Within r2SCAN meta-GGA, Mg<sub>3</sub>InAs<sub>3</sub> (#20) is found to have an energy of formation of -0.59 eV per atom. Within r2SCAN meta-GGA, Zr2Ge2SbTe (P4mm) is found to have an energy of formation of -0.75 eV per atom. Within r2SCAN meta-GGA, Zr<sub>3</sub>O (#182) (wavelength: 633, thickness: 10) is found to have a chroma C* of 3, a share of sunlight that a flat surface absorbs of 45 %, a transmittance of daylight through a film 10 nm thick of 20 %, a width of the hyperbolic range of photon energy of 0.00 eV and a contrast of the reflectance between polarisations at 633 nm of 7 points. Within r2SCANh, RbTaOCl<sub>4</sub> (#75) is found to have a theoretical least direct gap of 4.41 eV, a theoretical band gap with spin-orbit coupling of 4.13 eV and a density of 3.72 g/cm³. CsGeBrCl<sub>2</sub> (#33) was studied in r2SCAN meta-GGA, where its energy of formation equals -1.41 eV per atom. Within r2SCAN meta-GGA, KRa<sub>3</sub>F<sub>6</sub> (#166) is found to have a theoretical band gap of 0.00 eV. LiThSb<sub>2</sub> (#129) was studied in DFT (PBEsol), where its phonon-limited resistivity at 300 K along the best direction equals 16.04 μΩ cm, its ratio of the highest to the lowest resistivity by direction equals 4.10, its phonon-limited resistivity at 77 K by Ziman's formula equals 3.76 μΩ cm, its rise of the phonon-limited resistivity with temperature at 300 K equals 0.36 % per K, its Drude lifetime of the electrons at 300 K equals 18.9 fs and its plasma energy in PBEsol equals 3.47 eV. Within r2SCAN, for the best-conducting or the mean polarisation, ordered Ba<sub>0.5</sub>Sr<sub>0.5</sub>Tl<sub>3</sub> (#187) is found to have an energy of the lowest plasmon for the best-conducting or the mean polarisation of 9.56 eV. Within r2SCAN meta-GGA, LaAc<sub>3</sub>Sb<sub>2</sub> (#115) is found to have an energy of formation of -0.94 eV per atom. TlAsS3 (P21/c) was studied in r2SCAN meta-GGA, where its net moment equals 0.00 μB per atom. Ca(OH)F (#31) was studied in HSE06 hybrid DFT, where its theoretical least direct gap equals 6.92 eV, its density equals 2.57 g/cm³ and its energy above competing phases equals 7 meV/atom. MgRh<sub>4</sub>Ir<sub>4</sub> (#139) (wavelength: 633, thickness: 10) was studied in DFT (PBEsol), where its least plasma energy over polarisations equals 3.30 eV, its ratio of the second-greatest to the greatest of the three principal plasma energies equals 0.77, its reflectance at 633 nm equals 75 %, its plasmonic quality −ε1/ε2 at 633 nm equals 0.68, its lightness L* equals 88 and its redness a* equals 1. Within r2SCAN meta-GGA, CdGeO3 ilmenite (R-3) is found to have an electronic permittivity of 4.21, a lowest optical vibration at Γ of 114 cm⁻¹ and a highest vibration at Γ, with the longitudinal shift of 704 cm⁻¹. Within DFT (PBEsol), YRu<sub>2</sub>Si<sub>2</sub> (#139) is found to have a resistivity at 300 K of 15.1 μΩ cm. Within r2SCAN meta-GGA, NiCu<sub>2</sub>Zn (#123) is found to have a density of 9.06 g/cm³, an energy above competing phases of 6 meV/atom, a cohesive energy of 3.60 eV/atom and a states at Fermi level of 0.25 per eV per atom. Within r2SCAN meta-GGA, ZrTa<sub>4</sub>H<sub>5</sub> (#66) is found to have a highest vibration at Γ, without the longitudinal shift of 1495 cm⁻¹, a lowest optical vibration of 67 cm⁻¹ and a frequency of H in step with its own copies of 1327 cm⁻¹. Ba<sub>3</sub>Al<sub>2</sub>Si<sub>2</sub> (#71) was studied in phonons alone in PBEsol, at 300 K, where its mean free path of electrons at 300 K equals 3.8 nm. LuAlGeO<sub>5</sub> (#55) was studied in r2SCAN meta-GGA, where its energy of formation equals -2.99 eV per atom. Within r2SCAN+rVV10, Y<sub>2</sub>Tl<sub>5</sub>O<sub>2</sub> (#139) is found to have a density of 9.92 g/cm³, an energy above competing phases of 45 meV/atom, a cohesive energy of 4.41 eV/atom and a states at Fermi level of 0.38 per eV per atom. Within HSE06 hybrid DFT, NaCdVO<sub>4</sub> (#63) is found to have a theoretical least direct gap of 4.70 eV. AlNbN<sub>2</sub> (#194) was studied in the learned potential PET-MAD, at its own relaxed structure and not DFT's, where its volume in a learned potential, at its own relaxed structure equals 9.43 Å³ per atom, its formation energy in a learned potential, at its own relaxed structures equals -1.402 eV per atom and its energy above rivals in a learned potential, at its own relaxed structures equals 75 meV per atom. Na<sub>2</sub>AgAuF<sub>4</sub> (#10) was studied in r2SCAN meta-GGA, where its density equals 5.94 g/cm³, its energy above competing phases equals 23 meV/atom and its cohesive energy equals 3.47 eV/atom. Within HSE06 hybrid DFT, GaAlO<sub>3</sub> (#161) is found to have a theoretical least direct gap of 6.01 eV, a density of 5.33 g/cm³ and an energy above competing phases of 20 meV/atom. Experimentally, GaAlO3 (alloy, R-3c) has a band gap of 6.45 eV (film, XPS energy-loss onset). Ca<sub>2</sub>P<sub>2</sub>S<sub>6</sub> (#14) was studied in r2SCAN meta-GGA, where its density equals 2.50 g/cm³, its energy above competing phases equals -126 meV/atom and its cohesive energy equals 4.11 eV/atom. Within r2SCAN meta-GGA, Ba<sub>5</sub>Zn<sub>2</sub>Al<sub>3</sub>Pb (#187) is found to have a density of 5.14 g/cm³, an energy above competing phases of -11 meV/atom, a cohesive energy of 2.85 eV/atom and a states at Fermi level of 0.20 per eV per atom. K2Ga6Ge (P6/m) was studied in DFT (PBE), where its volume equals 33.6 Å³ per atom. Within r2SCAN, of the electrons alone, Li<sub>2</sub>ZnSe<sub>2</sub> (#10) is found to have a birefringence of 0.084 and a refractive index of 2.320. HgTaS<sub>2</sub> (#194) was studied in r2SCAN+rVV10, where its density equals 8.64 g/cm³, its energy above competing phases equals 27 meV/atom, its cohesive energy equals 4.71 eV/atom and its states at Fermi level equals 0.57 per eV per atom. BaZn5 (P6/mmm) was studied in r2SCAN meta-GGA, where its density equals 6.54 g/cm³, its energy above competing phases equals 80 meV/atom, its cohesive energy equals 1.75 eV/atom and its states at Fermi level equals 0.42 per eV per atom. Within r2SCAN with the coupling to phonons, Ca2RhH6 (Fm-3m) is found to have a Sommerfeld coefficient γ in r2SCAN of 4.07 mJ/(mol K²). LaAuSiH (#156) was studied in DFT (PBEsol), where its net moment equals 0.00 μB per atom. Within r2SCAN meta-GGA, Zn<sub>2</sub>PCl (#122) is found to have a volume of 21.9 Å³ per atom.